Simulation summary

- Ru4NiAl5 (space group P4/mmm), point defect Fe_{Ni}, 1 out of 4: r²SCAN cell length a 2.992 angstrom, lattice constant c 14.58 angstrom, average of the 14 shortest interatomic distances from the doping site 2.728 angstrom, lattice volume change on a per-atom basis 0.429 %
- HgZn5S4Te2 (space group R3), point defect Sb_{S} (site 1 of 2), 1 out of 8: r²SCAN cell length a 7.071 angstrom, lattice constant c 20.10 angstrom, average of the 4 shortest interatomic distances from the doping site 2.618 angstrom, lattice volume change on a per-atom basis 3.064 %
- Co2Ga3 (space group P-3m1): r²SCAN cell length a 3.990 angstrom, lattice constant c 4.846 angstrom
- Cu2FeSnS4 (space group P-42m): PBEsol cell length a 5.379 angstrom, lattice constant c 5.275 angstrom; vs experiment: a = 5.414, c = 5.414 Å (diffraction)
- HgTe (space group F-43m), point defect Rh_{Hg}, 1 out of 16: r²SCAN cell length a 6.531 angstrom, average of the 4 shortest interatomic distances from the doping site 2.563 angstrom, lattice volume change on a per-atom basis -1.997 %
- V2Ni13 (space group P-1): PBEsol cell length a 4.270 angstrom, cell length b 6.014 angstrom, lattice constant c 6.520 angstrom
- Nb2W2S5Se3 (space group Pm), point defect P_{S} (site 2 of 5), 1 out of 10: r2SCAN+D3(BJ) cell length a 5.744 angstrom, cell length b 3.312 angstrom, lattice constant c 12.44 angstrom, average of the 3 shortest interatomic distances from the doping site 2.408 angstrom, lattice volume change on a per-atom basis 0.276 %
- HfTiF6 (space group Fm-3m): r²SCAN cell length a 8.181 angstrom
- MoVS3Se (space group P3m1): rVV10 cell length a 3.250 angstrom, lattice constant c 24.84 angstrom
- cubic Sc2O3, point defect W_{Sc} (site 1 of 2), 1 out of 16: PBEsol cell length a 9.788 angstrom, average of the 6 shortest interatomic distances from the doping site 2.112 angstrom, lattice volume change on a per-atom basis 0.006 %
- TaMo2B2 (space group P4/mbm): r²SCAN cell length a 6.098 angstrom, lattice constant c 3.177 angstrom, mass per unit volume 11.09 g/cc, mean nearest-neighbour distance 2.209 angstrom, separation of the closest pair of atoms 1.906 angstrom
- NbRh (space group P2/m), point defect Cu_{Rh} (site 2 of 2), 1 out of 12: r²SCAN cell length a 4.855 angstrom, cell length b 2.833 angstrom, lattice constant c 6.996 angstrom, average of the 12 shortest interatomic distances from the doping site 2.813 angstrom, lattice volume change on a per-atom basis -0.376 %